Simulation summary

| compound | symmetry | functional | volume per atom [Å³ per atom] | expt. |
|---|---|---|---|---|
| inverse perovskite Ba3PbO | Pm-3m | PBEsol | 32.4 | volume = 32.54 Å³/atom (diffraction) |
| Al₃In₃SbAs₄P | Cm | PBEsol | 25.8 | - |
| Li2PdH4 | I4/mmm | LDA | 8.7 | - |
| Cd₅S₄Se | R3m | PET-OMAD-S (machine-learned potential) | 25.4 | - |
| In2SeS | P-6m2 | LDA | 26.8 | - |
| MgZn₃S₄ | Pmn2₁ | SevenNet-0 (machine-learned potential) | 20.9 | - |
| PaS₂ | Fm-3m | PBEsol | 21.9 | - |
| Li₄RhH₄ | I4/m | LDA | 8.4 | volume = 9.18 Å³/atom (diffraction) |
| NbSb₃O₁₀ | Cm | SevenNet-0 (machine-learned potential) | 14.5 | - |
| VCoPd₃Ni₃ | P-4m2 | MACE-MPA-0 (machine-learned potential) | 13.0 | - |
| B2 GdAg | Pm-3m | LAK | 26.1 | volume = 24.37 Å³/atom (diffraction) |
| Mo3FeCo2B3 | Amm2 | PBEsol | 10.1 | - |
| Hf5N5S2 | C2/m | SevenNet-l3i5 (machine-learned potential) | 14.5 | - |
| CdZn₂Te₃ | P3m1 | PET-OMat-S+D3(BJ) (machine-learned potential) | 30.3 | - |
| Ga2Al3AsSb4 | R3m | PBEsol | 27.7 | - |
| InGaAl₂N₄ | Pm | PBE | 12.2 | - |
| SiGe₅C₆ | P31m | GFN1-xTB (tight binding) | 12.2 | - |
| Be₂Si₂AsP₃ | Pm | PBEsol | 17.0 | - |
| HfZrO₄ | Pc | MACE-MPA-0 (machine-learned potential) | 11.5 | - |
| wurtzite GaAs | - | r²SCAN+rVV10 | 22.5 | GaAs (F-43m): volume = 22.59 Å³/atom (diffraction) |
| Al₆As₅P | P31m | RPBE | 23.7 | - |
| rhombohedral LaAlO₃ | R-3c | PBEsol | 10.8 | volume = 10.85 Å³/atom (diffraction) |
| ScAlSi₂O₇ | C2 | PBEsol | 10.5 | - |
| H-LaBO₃ | P2₁/m | PBE | 13.1 | volume = 12.86 Å³/atom (diffraction) |
| Sr3CrN3 | P63/m | PBE | 19.8 | - |
| L11 NiCu | - | PBEsol | 10.8 | - |
| Cd₃F₂Br₂Cl₂ | Fmmm | PET-MAD-S 1.6 (machine-learned potential) | 28.5 | - |
| WMo₆ | C2/m | EAM (force field) | 15.7 | - |
| Ta₉FeCoS₆ | P-6 | SevenNet-l3i5 (machine-learned potential) | 18.2 | - |
| TiSn₂SiO₈ | C2/m | optB88-vdW | 11.0 | - |
| Hf2TiC3 | Cmmm | r2SCAN | 11.8 | - |
| ZrO₂ | C2/m | rigid-ion Morse (force field) | 15.1 | ZrO2 (P21/c): volume = 11.73 Å³/atom (298 K, diffraction) |